First-principles data

- SnGe9Si2 (space group P3m1), +1.2% biaxial strain in the (0001) plane: CHGNet 0.3.0 (machine-learned potential) cell volume per atom 24.3 Å³/atom
- Hg6Si2O7 (space group C2/m), -1% biaxial strain in the (010) plane: GGA-PBEsol cell volume per atom 16.8 Å³/atom; vs lab value: unstrained Hg6Si2O7 (C2/m): volume = 16.74 Å³/atom (diffraction)
- ordered Ga0.5Al0.5As (space group Pmn21): PET-MAD-S 1.6 (machine-learned potential) cell volume per atom 22.9 Å³/atom
- potassium sodium selenide K5NaSe3 (space group P-62m), at 1.5 GPa: WC cell volume per atom 32.1 Å³/atom
- ordered W0.5Mo0.5O3 (space group P4/mmm), at 2.5 GPa: DFT-LDA cell volume per atom 13.4 Å³/atom
- Zn5S3SeTe (space group Imm2), -1% biaxial strain in the (001) plane: GGA-PBEsol cell volume per atom 21.3 Å³/atom
- Na2Li2OSe (space group R3m), at 12 GPa: GGA-PBEsol cell volume per atom 13.4 Å³/atom
- nickel selenide NiSe (space group P63mc): PET-OMAD-S (machine-learned potential) cell volume per atom 17.9 Å³/atom; vs lab value: NiSe (P63/mmc): volume = 15.55 Å³/atom (diffraction)
- intermetallic NiHgPb4 (space group I422): revTPSS cell volume per atom 24.5 Å³/atom
- molybdenum rhenium sulfide MoReS4 (space group R3m), at 6 GPa: rev-vdW-DF2 cell volume per atom 16.1 Å³/atom
- silver lithium sulfide AgLiS (space group Cmcm), -2% biaxial strain in the (010) plane: PET-OMAD-S (machine-learned potential) cell volume per atom 17.3 Å³/atom
- ordered PtTe0.5Se1.5 (space group P2/m): PBE+D3(BJ) cell volume per atom 20.9 Å³/atom
- Mg2CuPAs (space group P3m1): PET-OMAD-S (machine-learned potential) cell volume per atom 18.1 Å³/atom
- Ga4PAs2Sb (space group Pm), -1.5% biaxial strain in the (100) plane: GFN1-xTB (tight binding) cell volume per atom 24.3 Å³/atom
- cubic CdF2: RPBE cell volume per atom 14.5 Å³/atom; vs lab value: volume = 13.03 Å³/atom (diffraction)
- Cd5S4Te (space group R3m), +1.5% uniaxial strain along [0001]: GGA-PBEsol cell volume per atom 26.7 Å³/atom
- intermetallic SrCd (space group Pm-3m): SevenNet-l3i5 (machine-learned potential) cell volume per atom 33.9 Å³/atom; vs lab value: volume = 32.07 Å³/atom (diffraction)
- intermetallic Fe2CoCu (space group Pmmm): EAM (force field) cell volume per atom 11.7 Å³/atom
- AlBPSb (space group R3m): rev-vdW-DF2 cell volume per atom 18.6 Å³/atom
- hafnium zirconium tantalum oxide Hf2ZrTaO8 (space group Pmm2), +0.5% biaxial strain in the (001) plane: MACE-MPA-0 (machine-learned potential) cell volume per atom 11.3 Å³/atom
- B3N2P (space group Imm2), -0.8% uniaxial strain along [100]: PET-OMAD-S (machine-learned potential) cell volume per atom 7.6 Å³/atom
- potassium manganese tin oxide K2Mn2Sn2O7 (space group P-31m): PBE+U cell volume per atom 15.3 Å³/atom
- Ba3In2O5Cl2 (space group I4/mmm): r2SCAN meta-GGA cell volume per atom 18.9 Å³/atom; vs lab value: volume = 18.64 Å³/atom (diffraction)
- tungsten niobium sulfide WNb3S8 (space group P-6m2), +1% biaxial strain in the (0001) plane: PBE+D3(BJ) cell volume per atom 18.7 Å³/atom